Calculated properties

BaBC7 (Amm2, orthorhombic); TPSS; density of states within about 0.2 eV of the Fermi level: 0.214 states/eV per atom
MgPr4Ni (F-43m, cubic); PBE; lattice constant a: 14.14 Å; vs expt.: a = 14.037 Å (X-ray diffraction)
Li2MnV3O8 (R3m, rhombohedral); HSE06; largest spin moment on one atom: 4.438 μB
Pd (palladium); r2SCAN; highest zone-centre vibration of the computed cell: 215.8 cm⁻¹
Ga2Al3N4As (Imm2, orthorhombic); LDA; formation energy: -1.06 eV/atom
Hf2ZrSSe5 (P3m1, trigonal); PET-OMat-S+D3(BJ) (machine-learned potential); elastic constant C44: 16.90 GPa
YTaO4 (Cmmm); PBE; formation energy: -3.18 eV/atom; vs expt.: YTaO4 (M' monoclinic, P2/c): formation enthalpy -2067 kJ/mol (powder, 298 K, oxide melt solution calorimetry with literature oxide enthalpies)
zinc-blende cadmium sulfide (F-43m, cubic); GW (G0W0 from PBE); calculated band gap: 2.00 eV; vs expt.: band gap 2.4 eV (zincblende, 300 K, direct)
Cr2SO6 (P42/mnm, tetragonal); PBE+U; formation energy: -1.78 eV/atom
InGaAlN3 (Cc, monoclinic), +0.8% strain applied along the [010] axis; PBE0; calculated smallest direct gap: 3.387 eV
Ca5CdO6 (Cm, monoclinic), +1.5% uniaxial deformation along [100], cell otherwise fixed; PBE (remark: doubtful); hole mass (harmonic mean over directions): 2.008 m_e
Li2TaNbO6 (C2), +1% biaxial strain in the (100) plane; PBEsol (remark: doubtful); mean electron effective mass: 2.29 m_e
ordered Hf0.5Zr0.5O2 (P-4m2, tetragonal); HSE06@PBE; calculated band gap: 6.29 eV
Rb2ScAgCl6 (P4/mmm, tetragonal), +3% uniaxial deformation along [110], cell otherwise fixed; PBEsol; mean distance to the nearest neighbour: 2.701 Å; shortest distance from Rb to its first shell of neighbours: 3.623 Å; longest distance from Rb to its first shell of neighbours: 3.733 Å
Ge (Ia-3), +3% biaxial strain in the (110) plane, other dimensions held; GFN1-xTB (tight binding); density of states within about 0.2 eV of the Fermi level: 0.186 states/eV per atom; energy relative to the unstrained cell: 16.37 meV/atom; mean in-plane stress, positive in tension: 3.382 GPa
ordered Ge0.5Sn0.5O2 (P63mc, hexagonal); r2SCAN; mean electron effective mass: 0.32 m_e